First-principles data

Formula  Space group  Case  expt.  Theory  Remark  Result
vacancy-ordered double perovskite Cs2HfBr6  Fm-3m  on the lattice of Cs2PoBr6  -  HSE06  -  computed smallest direct gap 4.397 eV
ZnLiNaS2  No. 156  -0.75% biaxial strain in the (0001) plane  unstrained ZnLiNaS2 (alloy, P-3m1): band gap 3.41 eV (UV-Vis transmission)  BLYP+D3  -  computed smallest direct gap 2.097 eV
Zn6MgS6Se  No. 160  +2% biaxial strain in the (0001) plane, other dimensions held  -  EV93  -  computed smallest direct gap 2.227 eV
Rb2BaCd2S4  C2/m  -  -  HSE06  -  computed smallest direct gap 2.763 eV
Y4Ba3O9  No. 146  +1.2% biaxial strain in the (0001) plane  unstrained Y4Ba3O9 (R3): band gap 5.59 eV (powder, diffuse reflectance)  HSE06  -  computed smallest direct gap 4.866 eV
CO2  No. 205  +3% uniaxial strain along [110]  -  r2SCAN+rVV10  -  computed smallest direct gap 7.321 eV
ordered In0.75Ga0.25Te0.5Se0.5  No. 160  -1.2% biaxial strain in the (0001) plane  -  HSE06+D3  -  computed smallest direct gap 0.797 eV; energy relative to the unstrained cell 2.011 meV/atom; mean in-plane stress, positive in tension -1.468 GPa
Pb3CdSnTe5  R3m  +1.6% biaxial strain in the (0001) plane, other dimensions held  -  HSE06  -  computed smallest direct gap 1.027 eV
InBPSb  P3m1  -3.6% uniaxial strain along [1-100], other dimensions held  -  HSE06  -  computed smallest direct gap 1.196 eV
SnPbO3  No. 140  +0.75% biaxial strain in the (001) plane  unstrained SnPbO3 (Fd-3m): band gap 2.8 eV (powder, UV-vis diffuse reflectance)  HSE06  -  computed smallest direct gap 3.531 eV; energy relative to the unstrained cell 1.096 meV/atom; mean in-plane stress, positive in tension 1.962 GPa
SnZrO3  Amm2  +0.5% biaxial strain in the (010) plane  -  PBEsol  -  computed smallest direct gap 2.373 eV
Nb6Ti7Li2O30  No. 143  -  -  vdW-DF-cx  -  computed smallest direct gap 2.475 eV
CsH  Pm-3m  +3% biaxial strain in the (111) plane  CsH (Fm-3m): band gap 4.4 eV (at zero pressure)  vdW-DF-C09  -  computed smallest direct gap 2.667 eV
BiBa2Sb3S8  No. 8  -  -  HSE06+D3(BJ)  -  computed smallest direct gap 1.992 eV
Sb7O5F11  No. 5  at 5 GPa  -  GW (G0W0 from HSE06)  -  computed smallest direct gap 5.851 eV
ordered ZrSTe0.5Se0.5  No. 26  -  -  HSE06+D3(BJ)  -  computed smallest direct gap 0.523 eV
PbZn4S3Se2  C2/m  -  -  HSE06  -  computed smallest direct gap 1.245 eV
LuYO3  No. 62  +3% biaxial strain in the (100) plane, other dimensions held  -  PBE0  -  computed smallest direct gap 6.341 eV
Ge3Bi2Te6  No. 166  +1.8% shear strain between [1-100] and [0001]  unstrained Ge3Bi2Te6 (R-3m): band gap 0.24 eV (0 K)  rev-vdW-DF2  -  computed smallest direct gap 0.579 eV
ordered Pb2CdO2Br0.5Cl1.5  No. 1  +1.5% biaxial strain in the (010) plane  -  HSE06  -  computed smallest direct gap 3.396 eV; hole mass (harmonic mean over directions) 1.458 m_e
Ba2Bi2O5  P21/c  +1.5% uniaxial strain along [010]  -  r2SCANh  -  computed smallest direct gap 2.999 eV
γ-CuI  -  -  band gap 3.06 eV (sphalerite, 298 K)  PBEsol  -  computed smallest direct gap 1.137 eV
BiLaRb2S4  No. 10  at 2 GPa  -  HSE06  -  computed smallest direct gap 2.966 eV
CaInBr3  R3m  -  -  GW (G0W0 from r2SCAN)  -  computed smallest direct gap 5.744 eV
CaGeH6  No. 148  -  -  r2SCAN+D3(BJ)  -  computed smallest direct gap 2.582 eV
Ga4AlInN6  R3  -  -  DD-RSH-CAM  -  computed smallest direct gap 3.307 eV
LaAg5Se4  C2/m  on the lattice of LaAg5S4  -  BLYP  doubtful: the gap is so narrow that the bands may be crossed or inverted  computed smallest direct gap 0.056 eV
NaLi2Rh3Se6  R-3  on the lattice of NaLi2Rh3S6  -  SCAN0  -  computed smallest direct gap 2.293 eV
ordered Na0.5Li0.5CaCl3  No. 146  -  -  HSEsol  -  computed smallest direct gap 6.846 eV
SnPbSeTe  No. 186  -  -  HLE17  -  computed smallest direct gap 1.237 eV
C3H9Br2ITe  No. 15  -  -  PBEsol0  -  computed smallest direct gap 3.876 eV
GaLaO3  No. 221  -  GaLaO3 (orthorhombic perovskite, Pnma): band gap 4.4 eV  r2SCAN  -  computed smallest direct gap 4.125 eV